Calculations on SnSc2CdO6 (P-6m2) with LDA (remark: without LO-TO splitting) yield a top zone-centre optical mode of 698 cm^-1. With PBE+D3(BJ), we obtain for ordered GaTe0.5Se0.5 (P6_3mc) ((0001)-plane biaxial strain: +1.5%) an εzz (z normal to the (0001) plane) of -0.967 %. Calculations on CdZnO2 (P3m1) (-0.75% biaxial strain in the (0001) plane) with PET-OMAD-S+D3(BJ) (machine-learned potential) yield a total energy per atom referenced to zero strain of 0.750 meV/atom and an average of the two in-plane principal stresses (tension taken as positive) of -1.183 GPa. With revTPSS, we obtain for In3GaNAs3 (R3m) a density of states N(E) averaged over approximately EF ± 0.2 eV of 0.135 states/eV per atom. Calculations on MoSTe (R3m) ((0001)-plane biaxial strain: +2.4%) with PBE+D3(BJ) yield a lowest zone-center optical phonon frequency (negative if imaginary) of 161.0 cm^-1. Calculations on Co2Fe (R3m) (+3% equibiaxial strain in (10-10), other strain components zero) with GGA-PBEsol yield a nearest-neighbor distance averaged over all atoms of 2.420 Å, a shortest bond length from Fe to its first coordination sphere of 2.304 Å and a longest Fe bond length in the first coordination shell of 2.877 Å. With GGA-PBEsol, we obtain for ordered Ba0.5Ca0.5Hf0.5Zr0.5O3 (Pmmm) a formation enthalpy of -3.4 eV atom⁻¹. Calculations on In7Te10 (R32) ((11-20)-plane biaxial strain: +2.4%) with HSE06@PBE yield a computed band gap of 1.7 eV. With GGA-PBE, we obtain for Co5Fe3B4 (Amm2) (+2% uniaxial strain parallel to [010]) an a-axis lattice constant of 7.088 Å, a unit cell dimension b of 4.297 Å, a c of 6.996 Å, a ρ_calc of 7.877 g/cm3, a nearest-neighbor distance averaged over all atoms of 2.101 Å and a shortest bond length from Fe to its first coordination sphere of 2.137 Å. With GGA-PBEsol, we obtain for PdIn (Pm-3m) a C44 of 57.04 GPa, a Tm of 1231 K, a polycrystalline Poisson's ratio ν (Hill average) of 0.388, a polycrystalline longitudinal elastic wave velocity vl of 4.120 km/s, a S-wave velocity of the polycrystalline material of 1.764 km/s and an elastic Debye temperature θD of 230.2 K. When it is measured, the melting point is 1285 °C (CsCl type). Calculations on CsPbBrCl2 (P4/mmm) with GGA-PBEsol (remark: without LO-TO splitting) yield a top zone-centre optical mode of 136 cm^-1. Calculations on ordered HgS0.5Se0.5 (R-3m) with TPSS yield a cell volume per atom of 23 Å3/atom. With r²SCAN, we obtain for ordered Ba0.75Sr0.25MnF4 (Cm) a largest atomic spin magnetic moment of 4.620 Bohr magnetons. Calculations on ordered Hf0.5Zr0.5S1.5Se0.5 (P3m1) ((0001)-plane biaxial strain: +1.2%) with HSE06@PBE yield a computed band gap of 1.5 eV. Calculations on tetragonal WNiSr2O6 with r²SCAN yield a cell volume per atom of 12 Å3/atom. As measured, it has a volume of 12.22 Å³/atom (diffraction). With revPBE, we obtain for ReO3-type WO3 a computed min. direct gap of 1.663 eV. In the lab, WO3 (P21/c) shows a smallest direct gap of 3.5 eV (direct optical gap, photoelectrochemical). Calculations on Li8PtO6 (R-3) with GGA-PBEsol yield a lowest zone-center optical phonon frequency (negative if imaginary) of 190.4 cm^-1, a mean electronic dielectric constant ε∞ of 3.996, a n∞ (orientational average) of 1.999 and a double refraction (ne − no) of 0.047. Calculations on ZnMn5O8 (F-43m) with vdW-DF-C09 (remark: doubtful: it includes the strain energy of another functional's geometry) yield a formation enthalpy of -1.9 eV atom⁻¹. With revPBE+D3(BJ), we obtain for trigonal Te (P3_221) a cell volume per atom of 32 Å3/atom. Experimentally, it has a volume of 34.00 Å³/atom (diffraction). Calculations on TaSiC2 (P3m1) with MACE-MPA-0 (machine-learned potential) yield a cell volume per atom of 13 Å3/atom. Calculations on PTaO4 (Cmcm) (with the lattice vectors of PVO4) with GGA-PBE (remark: without LO-TO splitting) yield a top zone-centre optical mode of 1067 cm^-1. Calculations on CoPt2Ni (Pmm2) with MACE-MPA-0 (machine-learned potential) yield a cell volume per atom of 14 Å3/atom. Calculations on rock-salt SrS (Fm-3m) (+3% uniaxial strain along [001], other dimensions held) with r²SCAN (remark: doubtful) yield an electron effective mass m* of 0.43 m0. Calculations on CuSbF2Cl2 (P4mm) with SevenNet-0 (machine-learned potential) (remark: doubtful: it includes the strain energy of another functional's geometry) yield a formation enthalpy of -1.3 eV atom⁻¹.